Computed values

Task: estimate the DFT (LDA) result for NaMoO₂ (space group R3̄m) (-0.75% biaxial strain in the (11-20) plane).
Answer: calculated E_gap 0.00 eV

Q: What does DFT-PBE give for SrHfNi₂Sb₂ (space group R3m)?
A: The density ρ is 7.722 g/cm^3, the mean nearest-neighbour distance is 2.632 Å, the lattice constant a is 4.375 Å and the Hf-site bond distance averaged over the first neighbor shell is 2.409 Å.

Q: What does DFT-PBE give for MgAuP (space group Pnma)?
A: The formation enthalpy is -0.32 eV atom⁻¹.

Q: What does r2SCAN+SOC give for TiTaC₂ (space group Pmmn) (+2.4% uniaxial strain along [100])?
A: The density of states N(E) averaged over approximately EF ± 0.2 eV is 0.286 states/eV per atom, the ΔE vs. the undeformed cell is 9.961 meV/atom and the uniaxial stress σ (positive in tension) is 12.13 GPa.

When CsCl (Pm-3m) is measured, the volume is 34.84 Å³/atom (diffraction).
Task: estimate the MS2 result for B2 cesium chloride.
Answer: volume per atom 35.6 A^3/atom

Q: What does DFT-PBEsol give for Sn₃Ge₅ (space group Cm)?
A: The density of states N(E) averaged over approximately EF ± 0.2 eV is 0.157 states/eV per atom.

Measurements on TiO2 (P42/mnm) at ambient pressure find a volume of 10.39 Å³/atom (300 K, diffraction).
Task: estimate the DFT-PBE result for cubic titanium dioxide (space group Fm3̄m) (at 6 GPa).
Answer: volume per atom 9.2 A^3/atom

Task: estimate the PET-OMAD-S (machine-learned potential) result for Hf₄TiTa₅Si₆ (space group P3) (remark: without LO-TO splitting).
Answer: ω_max(Γ) 407 cm-1

Q: What does PBE+U give for SrYV₃O₇ (space group Cmm2)?
A: The maximum site-projected spin moment is 1.860 μ_B.

Task: estimate the PET-OMat-S (machine-learned potential) result for VHfCN (space group R3m) (+1% uniaxial strain along [1-100]).
Answer: volume per atom 10.6 A^3/atom

Q: What does MACE-MPA-0 (machine-learned potential) give for ZrGeSi2N4O2 (space group P1)?
A: The Hill-averaged shear modulus GH is 46.80 GPa, the Young's modulus (Voigt–Reuss–Hill average) is 119.8 GPa, the νH is 0.280, the polycrystalline P-wave velocity is 6.556 km s⁻¹, the transverse sound velocity vt of the polycrystalline aggregate is 3.622 km s⁻¹ and the Debye temperature from elastic wave velocities is 494.6 K.

Q: What does PBE+U give for EuCoGe (space group Pnma)?
A: The lattice constant a is 7.427 Å, the b lattice parameter is 4.472 Å and the cell length c is 6.864 Å.

Q: What does DFT-r2SCAN give for Ba₂InSbO₆ (space group P4/mmm)?
A: The elastic modulus C33 is 224.8 GPa, the elastic modulus C44 is 76.82 GPa, the νH is 0.246, the polycrystalline P-wave velocity is 6.027 km s⁻¹, the transverse sound velocity vt of the polycrystalline aggregate is 3.499 km s⁻¹ and the Debye temperature from elastic wave velocities is 474.3 K.

Q: What does rigid-ion Morse (force field) give for titanium orthosilicate (space group F4̄3m) (+0.75% biaxial strain in the (001) plane)?
A: The volume per atom is 20.1 A^3/atom.

Q: What does DFT-PBEsol give for InGaAsP (space group Cm) (-2% biaxial strain in the (010) plane)?
A: The distance from gallium to the furthest atom in its first coordination sphere is 2.489 Å and the out-of-plane strain ε⊥ for the (010) orientation is 1.433 %.

Q: What does SCAN give for AlNbC₂ (space group R3̄m) (remark: doubtful: it includes the strain energy of another functional's geometry)?
A: The formation enthalpy is -0.16 eV atom⁻¹.

Q: What does DFT-PBEsol give for BaGa2H2 (space group P-3m1) (+3% uniaxial strain along [0001])?
A: The frequency of the lowest Γ-point optical mode (negative values denote imaginary frequencies) is 95.44 cm-1.

Q: What does HSE06@PBE give for a 2D slab of ZrSSe?
A: The calculated direct gap Eg,dir is 2.316 eV.

Q: What does HSEsol give for LaSc3B4O12 (space group R32) (on the lattice of LaFe3B4O12)?
A: The calculated E_gap is 6.63 eV.

Task: estimate the DFT-r2SCAN result for CaY2Ta2O9 (space group I4/mmm) (at 4 GPa).
Answer: lattice constant a 3.867 Å, cell length c 24.19 Å, density ρ 6.645 g/cm^3, mean nearest-neighbour distance 2.061 Å and average nearest-neighbor distance at the 12-coordinate Ca site 2.687 Å

Task: estimate the GLLB-SC result for MgZnSe2 (space group R3m) (+1.5% uniaxial strain along [11-20]).
Answer: calculated direct gap Eg,dir 2.871 eV

Q: What does DFT (LDA) give for a 2D slab of gallium selenide (+1% biaxial strain in its plane)?
A: The ionization potential is 6.00 eV.

Task: estimate the DFT-PBE result for Ge₂STe (space group Cm) (+2.4% uniaxial strain along [100], other dimensions held) (remark: doubtful).
Answer: directionally averaged hole effective mass (harmonic mean) 0.325 mₑ

Q: What does DFT-r2SCAN give for CaAl₂Si₂ (space group P3̄m1) (+1% biaxial strain in the (0001) plane)?
A: The density of states N(E) averaged over approximately EF ± 0.2 eV is 0.099 states/eV per atom, the ΔE vs. the undeformed cell is 2.237 meV/atom and the mean in-plane stress (negative in compression) is 1.674 GPa.